{"formula": "ordered MgS0.5Te0.5", "sg": "I-42d", "xc": "PET-MAD-S 1.6 (machine-learned potential)", "volume [Å³/atom]": 27.6}
{"formula": "IrIn2Sn2", "sg": "Aea2", "case": "(1,1) superlattice", "xc": "DFT-PBEsol", "volume [Å³/atom]": 23.1}
{"formula": "Mo3Rh", "sg": "Pm-3n", "xc": "DFT-PBEsol", "volume [Å³/atom]": 14.9}
{"formula": "La2Y2Mg2AlGa", "sg": "P4mm", "case": "1 + 1 superlattice", "xc": "DFT-r2SCAN", "volume [Å³/atom]": 27.2}
{"formula": "AgCu2", "sg": "Cmcm", "xc": "DFT-PBEsol", "volume [Å³/atom]": 13.2}
{"formula": "chalcopyrite zinc tin phosphide", "sg": "I-42d", "xc": "DFT-PBEsol", "volume [Å³/atom]": 22.3}
{"formula": "CsTlNiSe2", "sg": "Imm2", "xc": "DFT-PBEsol", "volume [Å³/atom]": 27.6}
{"formula": "GeS2 (germanium disulfide)", "sg": "I-42d", "xc": "PET-OMat-S (machine-learned potential)", "volume [Å³/atom]": 25.6, "experiment": "volume 22.88 Å³/atom (diffraction)"}
{"formula": "NbMoRu2Co2", "sg": "P-3m1", "case": "2 + 2 superlattice", "xc": "DFT-r2SCAN", "volume [Å³/atom]": 13.3}
{"formula": "La2Au8InAg", "sg": "P-4m2", "case": "(1,1) superlattice", "xc": "DFT-r2SCAN", "volume [Å³/atom]": 20.9}
{"formula": "TiNb2Cd", "sg": "P42/mmc", "xc": "DFT-HSE06", "volume [Å³/atom]": 18.0}
{"formula": "ordered Ga0.5Al0.25In0.25Se0.5S0.5", "sg": "P3m1", "case": "(1,1) superlattice", "xc": "r²SCAN+D3(BJ)", "volume [Å³/atom]": 24.2}